[DD-r2SCANH with spin-orbit coupling] NaLaS2 (R-3m): excess of the least direct gap over the band gap by DD-r2SCANH = 0.44 eV
[r2SCAN] delafossite CuScO2 (R-3m): density = 4.57 g/cm³
[r2SCAN] ZrNb4 (I4/mmm): net magnetic moment = 0.00 μB/atom
[anisotropic Eliashberg theory in PBEsol] RaAgO2 (P4/mmm): superconducting temperature by anisotropic Eliashberg theory = 0.0 K
[r2SCAN] PbLaLuS4 (Pnma): net magnetic moment = 0.00 μB/atom
[r2SCAN] GaMoO4 (C2/m): electronic permittivity = 6.69
[phonons alone in PBEsol, at 300 K, with spin-orbit coupling] ThGa2 (P6/mmm): phonon-limited resistivity at 300 K, with spin-orbit coupling = 21.22 μΩ cm, mean free path of electrons at 300 K, with spin-orbit coupling = 21.6 nm
[r2SCAN+rVV10] Sr2PtZnGe2 (P-6m2): spin polarisation of the current, negative for the minority spin = 0.0 %, root-mean-square Fermi velocity = 4.72 10⁵ m/s, lowest plasma frequency of any direction = 0.93 eV, resistivity times mean free path = 17.1 10⁻¹⁶ Ω m², resistivity times mean free path, along the best axis = 12.3 10⁻¹⁶ Ω m², resistivity times mean free path, along the worst axis = 81.1 10⁻¹⁶ Ω m²
[HSE06+D3] RbCa2InCl6 (P21/m): net magnetic moment = 0.00 μB/atom
[r2SCAN+rVV10] AcCrS3 (R-3c): density-of-states mass of the electrons = 3.55 mₑ, electron mass in the lightest direction = 0.59 mₑ, electron mass in the heaviest direction = 0.86 mₑ, electrons' distance to the next band at their edge = 0.42 eV, density-of-states mass of the holes = 0.35 mₑ, hole mass in the lightest direction = 0.35 mₑ
[PBEsol] Pd2Cu2Zn3Sn (R-3m): net magnetic moment = 0.00 μB/atom
[r2SCAN] SrHg (Pm-3m): reflectance at 633 nm = 71 %, transmittance of daylight through a film 10 nm thick = 48 %, contrast of the reflectance between polarisations at 633 nm = 0 points
[r2SCAN] KPbBiF8 (I-4): formation energy = -2.41 eV/atom
[r2SCAN+rVV10] NbO2Br (P21/m): formation energy = -2.37 eV/atom
[HSE06] K2Pd3O4 (R-3m): calculated band gap = 2.80 eV
[r2SCAN+rVV10] SiAsCl (Pnnm): net magnetic moment = 0.00 μB/atom
[r2SCAN, for the best-conducting or the mean polarisation] hexagonal Laves phase VBe2: energy of the lowest plasmon for the best-conducting or the mean polarisation = 20.54 eV
[HSE06] Sr2Sb2O2S3 (C2/m): calculated least direct gap = 1.74 eV; vs observed: Sr2Sb2O2S3 (P21/c): band gap = 2.44 eV (powder, diffuse reflectance)
[rev-vdW-DF2] SiHCl (P21/m): formation energy = -0.51 eV/atom
[r2SCAN+rVV10] KNO2 (Cm): density = 2.05 g/cm³, energy above competing phases = 31 meV/atom, cohesive energy = 3.87 eV/atom; vs observed: density = 1.915 g/cm³ (monoclinic)
[an independent-particle absorption spectrum (r2SCAN, shifted to HSE06's gap)] α-TeO2: birefringence at 589 nm = 0.126, refractive index at 589 nm = 2.29, calculated height of the onset of absorption above the band gap = 0.06 eV; vs observed: size of the birefringence = 0.16 (paratellurite, single crystal, at 589 nm), refractive index = 2.26 (at 633 nm)
[r2SCANh] Ca3AsCl3 (Pm-3m): net magnetic moment = 0.00 μB/atom
[G₀W₀@r2SCAN (with r2SCAN's spin-orbit coupling added)] RbCaCl3 (R-3c): calculated least direct gap by G0W0 with spin-orbit coupling = 8.51 eV, calculated excess of the least direct gap over the band gap by G0W0 with spin-orbit coupling = 0.00 eV
[r2SCAN] LiNi2O4 (P2/m) (remark: the magnetic order is undecided): largest atomic moment = 0.84 μB, magnetisation = 0.18 T, lead of parallel spins over the best other order = 1 meV per magnetic atom